DFT results

* tetragonal Hf₂Ti₂Nb₂Mo₃ [I4/mmm, No. 139]: PBE bulk modulus 145 GPa
* tetragonal Hf₂Ni [I4/mcm, No. 140]: r2SCAN bulk modulus 139 GPa
* tetragonal CaFeO₂ [P4/mmm, No. 123]: r2SCAN+U bulk modulus 126 GPa
* hexagonal GdRh₂Al₃ [P6/mmm, No. 191]: r2SCAN bulk modulus 135 GPa
* Mg2In3 [P4/m]: r2SCAN bulk modulus 46 GPa
* GdMgAu [P-62m]: r2SCAN+rVV10 bulk modulus 76 GPa
* cubic Cs₂AgLaF₆ [Fm3̄m, No. 225]: r2SCAN bulk modulus 41 GPa
* cubic ordered K₀.₅Na₀.₅MgF₃ [Fm3̄m, No. 225]: r2SCAN bulk modulus 79 GPa
* orthorhombic LiOsB [Fdd2, No. 43]: r2SCAN bulk modulus 158 GPa
* Cs2Nb3Re3Se6 [P-6]: r2SCAN+rVV10 bulk modulus 36 GPa
* tetragonal AlTaO₄ [I4₁/a, No. 88]: r2SCAN bulk modulus 257 GPa
* tetragonal CrB [I4₁/amd, No. 141], spin-unpolarized: r2SCAN bulk modulus 322 GPa [expt.: CrB (Cmcm): bulk modulus = 269 GPa (powder, X-ray diffraction under hydrostatic compression)]
* tetragonal CaOsSi [P4/nmm, No. 129]: r2SCAN bulk modulus 71 GPa
* hexagonal LaPdBi [P6₃mc, No. 186]: r2SCAN+rVV10 bulk modulus 79 GPa
* Lu2ScCoC4 [Immm]: r2SCAN bulk modulus 179 GPa
* tetragonal SmZn₂Al₂ [I4/mmm, No. 139]: PBE bulk modulus 80 GPa
* CaPdPb [Pnma]: r2SCAN bulk modulus 65 GPa
* monoclinic Ag₃O₄ [P2₁/c, No. 14]: PBE bulk modulus 60 GPa
* trigonal LiMo₂S₄F [P3m1, No. 156]: r2SCAN+rVV10 bulk modulus 55 GPa
* orthorhombic TlLuMg₃S₅ [Pmm2, No. 25]: r2SCAN+rVV10 bulk modulus 67 GPa
* RuSbS [P21/c]: PBE bulk modulus 132 GPa
* tetragonal KNaNbOF₅ [P4/nmm, No. 129]: r2SCAN+rVV10 bulk modulus 38 GPa
* tetragonal KNa₂CuO₂ [I4mm, No. 107]: PBE bulk modulus 38 GPa
* rhombohedral Al₃VO₆ [R3̄, No. 148]: r2SCAN+U bulk modulus 248 GPa
* DyMg7 [Cmcm]: PBE bulk modulus 38 GPa
* tetragonal CaMnSi [P4/nmm, No. 129]: r2SCAN bulk modulus 58 GPa
* tetragonal EuCr₂Os₄Si₂ [I4/mmm, No. 139]: r2SCAN bulk modulus 188 GPa
* AuInTe2 [I-42m]: r2SCAN+rVV10 bulk modulus 23 GPa
* rhombohedral ordered OsTe₁.₅Se₀.₅ [R3̄, No. 148]: r2SCAN bulk modulus 143 GPa
* cubic NbNi₂ [Fd3̄m, No. 227]: r2SCAN bulk modulus 224 GPa
* cubic KSnBr₃ [P2₁3, No. 198]: r2SCAN bulk modulus 11 GPa
* tetragonal SrEuSe₄ [P4/nbm, No. 125]: r2SCAN bulk modulus 47 GPa